ytterbium silver silicide YbAg₂Si₂ (space group I4/mmm) / GGA-PBEsol / density of states within about 0.2 eV of the Fermi level: 1.321 states/eV per atom
3R β-CCuNS (space group R3m), Ga_C, 1 in 8 / GGA-PBEsol / substitution energy: 1.76 eV
La-Ga-Al compound LaGa₆Al (space group P4/mmm), Hg_Ga (next to 2 Al and 3 Ga), 1 in 24 / SOGGA / density of states within about 0.4 eV of the Fermi level: 0.358 states/eV per atom
Mo4Ni3 (space group Cmmm) / HSE (remark: doubtful: the cells may be in different spin or electronic states, so their differences needn't come from the stated change) / density of states within about 0.4 eV of the Fermi level: 0.807 states/eV per atom
SrAuGa2Sn (space group Imm2) / PET-MAD-S 1.6 (machine-learned potential) / energy of formation: -0.55 eV per atom
(112̄0) CCuNb₂S₂ surface (space group P3m1), 5.0 Å film / HSEsol / density of states within about 0.2 eV of the Fermi level: 0.217 states/eV per atom
rhombohedral BaBiO3 (space group R-3) / PBEsol+D3 / computed gap between filled and empty levels: 0.163 eV
O₂Te (space group Pmc2₁) / r2SCAN+D3(BJ) / volume: 15.1 Å³ per atom [observed: O2Te (P41212): volume 14.70 Å³/atom (diffraction)]
K7TaAs4 (space group Pmn21), neutral K vacancy (9-fold site), 24-atom cell, from the pure elements / BEEF-vdW (remark: doubtful: it includes the strain energy of another functional's geometry) / defect formation energy: 0.72 eV
tantalum tungsten molybdenum sulfide Ta₂WMo₂S₁₀ (space group Cm), 2D slab, 1 layer / r²SCAN / density of states within about 0.2 eV of the Fermi level: 0.322 states/eV per atom
CdFeGe₂O₆ (space group C2/c) / PET-OMat-S (machine-learned potential) / shear modulus (Hill average): 37.97 GPa / Young's modulus (Hill average): 101.0 GPa / highest zone-centre vibration of the computed cell: 758.7 cm⁻¹ / Poisson's ratio (Hill average): 0.330 / longitudinal speed of sound in a polycrystal: 5.274 km/s / transverse speed of sound in a polycrystal: 2.659 km/s
As₂Ga₅SbSe₃ (space group Pmm2) / GGA-PBEsol / energy of formation: -0.36 eV per atom